Calculations on Co<sub>2</sub>Y<sub>2</sub>LaB<sub>2</sub>C<sub>3</sub> in I4/mmm, no. 139 with PBEsol+DMFT yield a maximum dynamically screened moment of a d shell in the paramagnetic state of 0.243 μB, a highest instantaneous on-site magnetic moment of the d electrons of 1.331 μB and a quasiparticle mass enhancement of 1.286.

Calculations on Ga<sub>3</sub>In<sub>2</sub>P<sub>5</sub> in Imm2, no. 44 ((100)-plane biaxial strain: +1.6%) with hybrid DFT (HSE06) yield a cell parameter a of 3.945 Å, a b-axis length of 20.32 Å, a lattice constant c of 5.719 Å, a ρ<sub>calc</sub> of 4.301 g/cm^3, a mean nearest-neighbor separation of 2.423 Å and a smallest first-neighbour distance of gallium of 2.390 Å.

Calculations on Co<sub>4</sub>Ir<sub>2</sub>MoNb in Cmmm, no. 65 with DFT (r2SCAN) yield a net magnetization of 0.29 μB/atom.

With DFT-PBEsol, we obtain for Cu<sub>2</sub>RhIrMo<sub>4</sub> in P4/mmm, no. 123 an electronic DOS in a window of about ±0.2 eV centered on the Fermi energy of 1.135 states/eV per atom.

In the lab, Sr2Ta2O7 (Cmcm) shows a band gap of 4.6 eV (powder). With B1WC, we obtain for strontium pyrotantalate in C2/m, no. 12 a calculated direct gap E<sub>g</sub>,dir of 6.108 eV.

As measured, unstrained NbO2 (I41/a) has a volume of 11.68 Å³/atom (diffraction). With MACE-MPA-0 (machine-learned potential), we obtain for NbO2 in I41/amd (+1.5% biaxial strain in the (001) plane) a mean atomic volume of 13.0 Å3/atom.

Calculations on Mg<sub>5</sub>Se<sub>4</sub>Te in R3m, no. 160 with DFT (r2SCAN) yield a directional harmonic mean hole mass ⟨1/m<sub>h</sub>*⟩⁻¹ of 0.532 m0.

Calculations on C<sub>12</sub>H<sub>4</sub>F<sub>4</sub>At<sub>2</sub>O<sub>2</sub> in P-1, no. 2 with DFT (LDA) (remark: doubtful) yield an average electron effective mass of 2.50 m0.

Calculations on C<sub>2</sub>H<sub>7</sub>ClN<sub>4</sub>O<sub>5</sub> in P2<sub>1</sub>/c, no. 14 (at p = 6 GPa) with r²SCAN+D3(BJ) yield a lowest optical phonon frequency at Γ (imaginary shown as negative) of 69.92 cm⁻¹.

Calculations on AlPtCoRh in Pmmm, no. 47 (parallel magnetic moments) with hybrid DFT (HSE06) yield a calculated E<sub>gap</sub> of 0.00 eV.

Calculations on InIr<sub>3</sub>B in R-3m, no. 166 with DFT-PBEsol yield a mean atomic volume of 14.2 Å3/atom.

Calculations on InNb<sub>6</sub>Ti in Amm2, no. 38 with DFT (r2SCAN) yield a first-shell Ti bond distance (max.) of 3.462 Å.

Calculations on Ge<sub>4</sub>Si<sub>7</sub>C in P3m1, no. 156 (+1.5% (0001) biaxial strain, out-of-plane dimension fixed) with hybrid DFT (HSE06) yield a calculated E<sub>gap</sub> of 0.00 eV.

With HSEsol, we obtain for Mn<sub>2</sub>CoFe<sub>3</sub> in C2/m, no. 12 ((001)-plane biaxial strain: -0.8%) a calculated E<sub>gap</sub> of 0.00 eV.

Calculations on VBr<sub>2</sub>Cl in Ama2, no. 40 with rVV10 yield a formation energy from the elements of -1.26 eV/atom.

Calculations on FeCu7 in Fm-3m with PBEsol+DMFT yield a maximum dynamically screened moment of a d shell in the paramagnetic state of 2.364 μB and a highest instantaneous on-site magnetic moment of the d electrons of 2.570 μB.